Computed values

full-Heusler MnCo<sub>2</sub>Sn, under biaxial strain of +1.5% in the (111) plane | LDA | net spin moment: 1.3 μB/atom [experiment: unstrained MnCo2Sn (Fm-3m): saturation moment per atom = 1.27 μB (saturation magnetisation)]
Fe<sub>2</sub>Pt<sub>3</sub>Co<sub>2</sub> in C2/m, no. 12 | MACE-MPA-0 (machine-learned potential) (remark: without LO-TO splitting) | highest phonon wavenumber at q = 0 (without LO–TO splitting): 212 cm-1
TiNi<sub>2</sub>Pt in P4/mmm, no. 123, under biaxial strain of -1.5% in the (001) plane | EAM (force field) (remark: doubtful: it relaxed to a cell whose proportions differ from the given one's by over 8%) | ΔE vs. the undeformed cell: 1.855 meV per atom | average in-plane normal stress (+ tensile, − compressive): -1.566 GPa
Al<sub>3</sub>Ga<sub>4</sub>P<sub>6</sub>As in R3m, no. 160 | MACE-MPA-0 (machine-learned potential) | G<sub>Hill</sub>: 42.43 GPa | Hill-averaged Young's modulus: 109.2 GPa | elastic modulus C<sub>11</sub>: 151.8 GPa | elastic modulus C<sub>12</sub>: 58.91 GPa | elastic modulus C<sub>13</sub>: 47.41 GPa | elastic modulus C<sub>33</sub>: 159.1 GPa
SrMg<sub>2</sub>P<sub>2</sub>O<sub>8</sub> in R3m, no. 160 | SevenNet-l3i5 (machine-learned potential) | average volume per atom: 12 A^3/atom
Pt<sub>2</sub>Cu<sub>3</sub>Ag<sub>2</sub> in R3m, no. 160 | PBEsol | average volume per atom: 14 A^3/atom
BaCaTaNbO6 in F-43m, +3% uniaxial strain along [001], other dimensions held | HSE06 | calculated E<sub>gap</sub>: 0.0 eV
ScIn<sub>2</sub>SiSe<sub>2</sub> in C2/c, no. 15, pressurized to 1 GPa | r2SCAN | average volume per atom: 23 A^3/atom
CaLa2SiO6 in R-3 | r2SCAN | average volume per atom: 12 A^3/atom
CrZnO<sub>2</sub> in R-3m, no. 166 | r2SCAN | density of electronic states g(E) within roughly 0.2 eV on either side of the Fermi level: 0.351 states/eV per atom | mean magnitude of the group velocity on the Fermi surface: 3.184 10⁵ m/s | spin polarisation in the vicinity of the Fermi level: 50.70 % | largest atomic spin magnetic moment: 2.792 Bohr magnetons
SnMoS<sub>4</sub> in Cm, no. 8, at the lattice parameters of SnMoSe<sub>4</sub> | SCAN+rVV10 | density of electronic states g(E) within roughly 0.2 eV on either side of the Fermi level: 0.302 states/eV per atom
GaVO<sub>4</sub> (gallium orthovanadate) in P1, no. 1 | PET-MAD-S 1.6+D3(BJ) (machine-learned potential) | G<sub>Hill</sub>: 46.52 GPa | Hill-averaged Young's modulus: 112.8 GPa | Poisson's ratio (Voigt–Reuss–Hill average): 0.212 | aggregate compressional wave velocity V<sub>P</sub>: 5.375 km/s | v<sub>t</sub> (polycrystal): 3.248 km/s | elastic Debye temperature θ<sub>D</sub>: 472.4 K